First-principles data

Formula	Symmetry	Theory	Volume [Å³ per atom]	measured
Na2LiAl2(PO4)3	I41/acd	r2SCAN	9.5	-
MoHfC2	P6_3/mmc	r2SCAN	11.2	-
Al3Be2Mg2Cu2LiS10	P2_1	r2SCAN	18.6	-
Zr3GeC2	P63/mmc	r2SCAN	15.4	-
LaMo6Te8	R-3	r2SCAN	25.6	-
lutetium oxysulfide	P-3m1	r2SCAN	15.5	-
zirconium sesquioxide	P-3m1	r2SCAN	11.3	-
Fe4Mn4Si7	I4/mmm	r2SCAN	12.3	-
LiSi2N3	Cmc2_1	r2SCAN	9.7	-
BiAl8Zn8As7S8	R3m	r2SCANh	21.7	-
In2SrBa2Se6	C2/m	r2SCAN+rVV10	32.2	-
WBeO4N4	Cm	r2SCAN+rVV10	12.3	-
Bi2La4Te3	P-3m1	r2SCAN+D4	38.8	-
La2Cs2GeS2	R-3m	optB86b-vdW	38.2	-
PtZn2Al4	Cmcm	r2SCAN	15.5	-
LaY2Ni2CuSi5S	Pmmn	r2SCAN	17.1	-
MgNiIr5CdB2	P2/m	r2SCAN	13.0	-
ZnBaRbIO6	F-43m	r2SCAN	13.3	-
CrMg2O5	C2/m	r2SCAN	13.3	-
Ru4ScBa6CsO18	P-3m1	r2SCAN+rVV10	15.9	-
Al2Mg2Ba2Li2GeSiN8	P-4	HSEsol	12.3	-
Sc2Hf3C2N3	I4/mmm	r2SCAN	11.9	-
Al3Hf6Ge7Te2	I-4m2	r2SCAN+rVV10	18.7	-
V2Tl3KO7	P3	r2SCAN	18.0	-
Cd2NbSbO7	Imma	r2SCAN	12.7	-
Ca4Li4Si2S5	P-3m1	r2SCAN	19.8	-
ThAl2CaO6	P2_1/m	r2SCAN	10.5	-
Al2Ba3P4	Pnma	r2SCAN	27.4	-
alpha-gallium phosphate	P3_121	HSE06	13.3	volume 12.60 Å³/atom (173 K, diffraction)
TiLi2N2	P-3m1	r2SCAN	8.8	-
Zr2ThGe2N	Pmmn	r2SCAN	18.2	-
Ti9MoN10	P4/m	r2SCAN	9.5	-